Simulation summary

As measured, SnO2 (P42/mnm) has an electronic permittivity of 4.05 (average over crystal directions). We ran DFT (r2SCAN) on rutile SnO2 in P42/mnm and found that its centre wavenumber of the strongest Raman band is 625 cm^-1, its percentage share of the strongest Raman line in the spectrum's area is 74, its scattering efficiency of the strongest Raman line is 46 ×10⁻⁹ per cm per sr, its total Raman scattering efficiency S is 63 ×10⁻⁹ per cm per sr and its Tr(ε∞)/3 is 4.12.

When Mg2ZnS3 (magnesium zinc sulfide) in Cc is calculated with DFT (r2SCAN), the centre wavenumber of the strongest Raman band is 106 cm^-1, the percentage share of the strongest Raman line in the spectrum's area is 24, the scattering efficiency of the strongest Raman line is 9.8 ×10⁻⁹ per cm per sr, the total Raman scattering efficiency S is 42 ×10⁻⁹ per cm per sr and the Tr(ε∞)/3 is 4.24.

We ran DFT (r2SCAN) on Ag2 Ba1 S3 Se1 Si1 in P1 and found that its centre wavenumber of the strongest Raman band is 338 cm^-1, its percentage share of the strongest Raman line in the spectrum's area is 28, its scattering efficiency of the strongest Raman line is 650 ×10⁻⁹ per cm per sr, its total Raman scattering efficiency S is 2300 ×10⁻⁹ per cm per sr and its Tr(ε∞)/3 is 5.81.

In experiments on ZnSiAs2 (I-42d), the electronic permittivity is 10.475 (along c). When chalcopyrite zinc silicon arsenide in I-42d is calculated with DFT (r2SCAN), the centre wavenumber of the strongest Raman band is 135 cm^-1, the percentage share of the strongest Raman line in the spectrum's area is 32, the scattering efficiency of the strongest Raman line is 1400 ×10⁻⁹ per cm per sr, the total Raman scattering efficiency S is 4200 ×10⁻⁹ per cm per sr and the Tr(ε∞)/3 is 11.02.